Q: What does r2SCAN-L give for a neutral tungsten-on-niobium antisite in cubic TiNbWAl [No. 216] (32 atoms/cell)?
A: The electronic density of states near the Fermi level (within about 0.4 eV) is 0.756 states/eV per atom.

Q: What does HSE06 give for tetragonal Ni5Pt3Si4 [No. 121]?
A: The incompressibility is 199 GPa.

Task: estimate the SevenNet-0 (machine-learned potential) result for cubic CeO2.
Answer: mean atomic volume 13.6 Å³/atom
As measured, it has a volume of 13.18 Å³/atom (298 K, diffraction).

Task: estimate the r2SCAN result for the (110) surface of CuZnBi [F-43m] (8.7 Å film).
Answer: electronic density of states near the Fermi level (within about 0.2 eV) 0.132 states/eV per atom

Task: estimate the r2SCAN result for a neutral Pd vacancy in RuPt4Pd [P4/mmm] (54-atom cell).
Answer: mean outward NN displacement Δr around the defect -0.051 Å and max. displacement of host atoms 0.074 Å

Task: estimate the r2SCAN+D3(BJ) result for monoclinic InSe2 [No. 12].
Answer: mean atomic volume 26.2 Å³/atom

Q: What does HSE06 give for hafnium at the scandium position (next to 4 Cu, 7 Ga and 4 Sc) in orthorhombic Sc3Cu2Ga3 [No. 63] (1 of 18 replaced)?
A: The ΔE_sub is 0.38 eV.

Task: estimate the PBEsol result for a neutral interstitial boron atom in cubic HfCrFeAl [No. 216] (32 atoms/cell) (remark: doubtful: the moment doesn't fit the electron count, so bands are partly filled on this k-mesh).
Answer: calculated energy gap between occupied and unoccupied states 0.000 eV